| Formula | Symmetry | Case | experiment | Functional | Remark | Result |
|---|---|---|---|---|---|---|
| Se3Te2 | Cc | +3.6% biaxial strain in the (001) plane | - | MGGAC | - | hole mass (harmonic mean over directions) 0.963 m_e |
| MnGaGe | P4/nmm | +2% biaxial strain in the (001) plane | - | r2SCAN | - | theoretical band gap 0.00 eV |
| Y3Rh2LiIn3 | P-62m, No. 189 | - | - | r2SCAN | - | energy of formation -0.74 eV/atom |
| TaWSi4 | P4/nmm, No. 129 | - | - | r2SCAN | - | lattice constant a 3.238 Å; lattice constant c 15.97 Å; density 9.466 g/cm³; mean distance to the nearest neighbour 2.623 Å |
| In2AlSb3 | Cm, No. 8 | - | - | HSE06@PBE | - | theoretical smallest direct gap 0.884 eV |
| Cd5S4Se | R3m | -0.5% biaxial strain in the (0001) plane | - | PET-OMAD-S (machine-learned potential) | - | volume 25.2 Å³/atom |
| NbWMo4 | Cmmm | - | - | r2SCAN | - | theoretical band gap 0.00 eV |
| lanthanum tantalate (LaTaO4) | Pbca, No. 61 | under biaxial strain of -2.4% in the (001) plane | - | HSE06 | - | theoretical band gap 4.24 eV |
| Hf10PdPt | C2/m | on the lattice of Ti10PdPt | - | r2SCAN | - | density of states within about 0.4 eV of the Fermi level 0.780 states/eV per atom |
| NiIn2O4 | Imma | on the lattice of NiGa2O4 | - | PBEsol | - | density of states within about 0.4 eV of the Fermi level 0.148 states/eV per atom; spin polarisation near the Fermi level 63.86 %; largest spin moment on one atom 1.441 μB |
| delafossite silver gallium oxide | R-3m, No. 166 | uniaxial ε_[0001] = +1.6%, ε⊥ = 0 | - | WC | doubtful | hole mass (harmonic mean over directions) 0.703 m_e |
| Al2TaC2 | Imm2, No. 44 | - | - | HSE06 | - | theoretical band gap 0.00 eV |
| Ni2CuSn | Fm-3m, No. 225 | uniaxial strain ε = +3% along [110] | unstrained Ni2CuSn (Fm-3m): volume = 13.05 Å³/atom (diffraction) | optB88-vdW | - | volume 13.6 Å³/atom |
| HfZrS2Se2 | Pm | - | - | rVV10 | - | energy relative to the Cm order 0.018 meV/atom |
| MgCdS2 | P3m1, No. 156 | - | - | PBEsol | - | theoretical smallest direct gap 1.896 eV |
| NbMo2O8 | C2/m | - | - | LDA | doubtful: it includes the strain energy of another functional's geometry | energy of formation -2.47 eV/atom |
| Ga2SeS | P-6m2 | - | GaSe0.5S0.5 (alloy, layered hexagonal, P63/mmc): highest zone-centre phonon = 340 cm⁻¹ (Raman spectroscopy) | LDA | without LO-TO splitting | top optical phonon 351 cm-1 |
| Mg4HgPbSe4Te2 | Cm, No. 8 | under biaxial strain of +3% in the (010) plane | - | DD-RSH-CAM | - | theoretical band gap 1.88 eV |
| HgMn2Zn2STe4 | P1, No. 1 | - | - | LAK | - | theoretical band gap 1.02 eV |
| NbMo2Ni | R-3m, No. 166 | - | - | PET-OMat-S (machine-learned potential) | - | energy of formation 0.30 eV/atom |
| LiNbFeSn | F-43m | +1% biaxial strain in the (001) plane | - | optB86b-vdW | - | energy relative to the unstrained cell 2.293 meV/atom; mean in-plane stress, positive in tension 2.531 GPa |
| PuTl3 | Pm-3m, No. 221 | under biaxial strain of +1.5% in the (111) plane | - | TM | - | net moment 0.00 μB/atom |
| Pb3Cd2S5 | I4/mmm, No. 139 | under biaxial strain of -0.75% in the (100) plane | - | r2SCAN | - | volume 24.1 Å³/atom |
| Ta2TiWCo8 | P-4m2, No. 115 | - | - | PBEsol | doubtful: two programs disagree under PBEsol | reflectance at 589 nm 56.84 %; extinction coefficient at 589 nm 3.349; extinction coefficient at 193 nm 2.237 |
| Pt5Se6Te4 | P-3m1, No. 164 | uniaxial strain ε = +0.75% along [1-100] | - | r²SCAN+D3(BJ) | - | lattice constant a 3.890 Å; lattice constant c 25.51 Å; density 9.779 g/cm³; mean distance to the nearest neighbour 2.589 Å; shortest distance from Se to its first shell of neighbours 2.546 Å; longest distance from Se to its first shell of neighbours 2.585 Å |
| Cu2MoCl6 | R-3 | -1.5% biaxial strain in the (0001) plane | - | r²SCAN+D3(BJ) | - | strain normal to the (0001) plane 0.808 % |
| AgHgCdSiS4 | I-4 | - | - | r2SCAN | - | energy of formation -0.40 eV/atom |
| delafossite AgInO2 | R-3m | -3% biaxial strain in the (11-20) plane | - | LDA | - | hole mass (harmonic mean over directions) 0.816 m_e |
| LaHfSbO6 | P312, No. 149 | under biaxial strain of +1% in the (11-20) plane | - | LDA | - | theoretical band gap 3.37 eV |
| Zr4TiC2Se | P-6m2, No. 187 | - | - | r2SCAN | - | theoretical band gap 0.00 eV |
| NbNi5 | C2/m, No. 12 | - | - | r²SCAN+rVV10 | doubtful: it includes the strain energy of another functional's geometry | energy of formation -0.15 eV/atom |
| TlFeCl6 | R-3, No. 148 | magnetic configuration: parallel | - | PBEsol | - | volume 23.2 Å³/atom |